Crystal; Space group; Case; Theory; Calculated band gap [eV]; experimental value
rock-salt GaN; Fm-3m; +4.5% biaxial strain in the (110) plane, other dimensions held; r2SCAN+D4; 0.33; unstrained GaN (wurtzite, P63mc): band gap = 3.42 eV (300 K)
Ta2V3Fe; R-3m; -; HSE06; 0.00; -
trigonal TiTa2WN4; P3m1; -; PBEsol+DMFT; 0.00; -
tetragonal Ga2Te5; I4/m; -; LDA; 0.69; Ga2Te5 (I4/m): smallest direct gap = 1.36 eV (film, optical absorption corrected for scattering)
monoclinic CaCoS2O8; C2/m; -; r2SCAN; 1.80; -
Hf3S2Se2Te2; P3m1; -2.25% biaxial strain in the (0001) plane, other dimensions held; HSE06+D3(BJ); 0.00; -
Zr2AgAuZn2; Amm2; -; HISS; 0.00; -
hexagonal BaAs; P-6m2; on the lattice of BaSb; r2SCAN+D3(BJ); 0.35; -
trigonal SnCdTe2; P3m1; +3% biaxial strain in the (0001) plane; r2SCAN; 0.19; -
cubic TiRh3; Pm-3m; -3% uniaxial strain along [001]; PBEsol; 0.00; unstrained TiRh3 (Pm-3m): band gap = 0 eV (a metal, no gap)
orthorhombic GaS; Fmm2; -; DD-r2SCANH; 2.93; GaS (P63/mmc): band gap = 2.53 eV
cubic Co3Ni; Pm-3m; at 6 GPa; HSE06; 0.00; -